C2H12Cl6N6Sn (C2/c): calculated and measured properties

Volume: measured: 14.21 Å³/atom (298 K, diffraction) | calculated: r²SCAN+rVV10 13.33 Å³/atom